At the HSE06@PBE level, wurtzite BeSe (-3% biaxial strain in the (0001) plane) shows a calculated smallest direct gap of 4.956 eV. In the lab, unstrained BeSe (zincblende, F-43m) shows a smallest direct gap of 5.5 eV (direct gap at zone centre).
At the DFT-PBE level, L10 NiFe [P4/mmm] (at 6 GPa) shows a volume of 11 Å³/atom. When NiFe (P4/mmm) at ambient pressure is measured, the volume is 11.49 Å³/atom (diffraction).
According to PET-OMat-S (machine-learned potential), IrRh2Co3 [Cm] has a shear modulus (Hill average) of 100.9 GPa, a Young's modulus (Hill average) of 250.4 GPa, a Poisson's ratio (Hill average) of 0.241, a longitudinal speed of sound in a polycrystal of 4.857 km/s, a transverse speed of sound in a polycrystal of 2.838 km/s and an elastic Debye temperature of 401.7 K.
At the DFT (LDA) level, GeSi11 [P-4m2] (+3.6% biaxial strain in the (001) plane) shows an energy relative to the unstrained cell of 26.03 meV/atom and a mean in-plane stress, positive in tension of 5.562 GPa.
At the DFT-r2SCAN level, the vanadium niobium oxide VNbO4 [Cmmm] shows a magnetic moment of 0.3 μB/atom.
At the rigid-ion Morse (force field) level, tetragonal rutile SnO2 (+3% biaxial strain in the (001) plane) shows a volume of 12 Å³/atom. Experiment gives unstrained SnO2 (P42/mnm) a volume of 11.91 Å³/atom (diffraction).
At the WC level, the barium potassium sulfide BaK2S2 [P-3m1] (-0.5% uniaxial strain along [11-20]) (remark: doubtful) shows a hole mass (harmonic mean over directions) of 2.518 m_e.
At the DFT (LDA) level, orthorhombic perovskite BaTiO3 (+1.5% biaxial strain in the (010) plane, other dimensions held) (remark: doubtful) shows a hole mass (harmonic mean over directions) of 1.188 m_e.
According to DFT (LDA), a freestanding sheet of As (+1% biaxial strain in its plane) (remark: doubtful) has a work function of 4.2 eV.
According to DFT-r2SCAN, Sc2RuBiO6 [R3] (+1.5% biaxial strain in the (0001) plane) has a magnetic moment of 0.1 μB/atom.
At the DFT-PBEsol level, GeSi2 [P3m1] (-1.6% biaxial strain in the (11-20) plane) shows a strain normal to the (11-20) plane of 0.863 %.
At the r2SCANh level, SrTeO3 [P21/m] shows a calculated smallest direct gap of 2.606 eV.